Computed values

PbGe3S2Te2 (space group R-3m) was studied in DFT (r2SCAN), where its density equals 6.235 g/cm³, its mean distance to the nearest neighbour equals 2.870 Å, its lattice constant a equals 4.126 Å, its lattice constant c equals 40.34 Å and its mean distance from the Pb site to its 6 nearest neighbours equals 2.968 Å.
Within rVV10, GaAl2Cu3Se6 (space group C2) is found to have a volume of 22 Å³ per atom.
Within DFT (r2SCAN), Ta2PdO6 (space group P42/mnm) (remark: doubtful: a missing or small moment may come from starting with too little spin, or none) is found to have a density of states within about 0.4 eV of the Fermi level of 0.479 states/eV per atom.
Within DFT (PBEsol), Sc8C2N2Se3S (space group C2/m) (-1.5% biaxial strain parallel to (001)) is found to have a density of states within about 0.4 eV of the Fermi level of 0.263 states/eV per atom, an energy relative to the unstrained cell of 6.380 meV/atom and a mean in-plane stress, positive in tension of -4.471 GPa.
Within PET-OMAD-S+D3(BJ) (machine-learned potential), Be2KF5 (space group C2) (uniaxial strain ∥ [001]: -1%) is found to have a volume of 13 Å³ per atom.
Within r2SCAN+D3(BJ), C6H4ClN3 (space group P-1) (at 1 GPa) is found to have a lattice constant a of 6.227 Å, a lattice constant b of 6.807 Å, a lattice constant c of 7.811 Å, a density of 1.857 g/cm³, a mean distance to the nearest neighbour of 1.218 Å and a shortest distance from N to its first shell of neighbours of 1.314 Å. Measurements on C6H4ClN3 (P-1) find a = 6.376, b = 7.08, c = 7.992 Å (single crystal, 100 K, single-crystal diffraction, on the paper's own axes).
Sn2Ta (space group Fddd) was studied in DFT-LDA, where its volume equals 22 Å³ per atom. As measured, it has a volume of 22.04 Å³/atom (diffraction).
Within hybrid DFT (HSE06), B2NP (space group Pmn21) is found to have a volume of 9 Å³ per atom.
Ta3Hf3Si4 (space group Amm2) (uniaxial strain ∥ [100]: +2%) was studied in DFT (PBEsol), where its volume equals 17 Å³ per atom.
Zn2Si2P3Sb (space group C2) (with the lattice vectors of Zn2Si2As3Sb) was studied in DFT (PBEsol), where its transverse speed of sound in a polycrystal equals 3.403 km/s and its elastic Debye temperature equals 393.5 K.
In4N3P (space group R3m) was studied in DFT (r2SCAN), where its density equals 6.190 g/cm³, its mean distance to the nearest neighbour equals 2.208 Å, its lattice constant a equals 3.670 Å, its lattice constant c equals 36.72 Å and its mean distance from the In site to its first shell of neighbours equals 2.205 Å.
Ge2H6O2S (space group Cmcm) (uniaxial strain ∥ [010]: -0.75%) was studied in HSE06+D3, where its lattice constant a equals 7.836 Å, its lattice constant b equals 9.436 Å, its lattice constant c equals 8.569 Å, its density equals 2.258 g/cm³, its mean distance to the nearest neighbour equals 1.499 Å and its shortest distance from Ge to its first shell of neighbours equals 1.515 Å.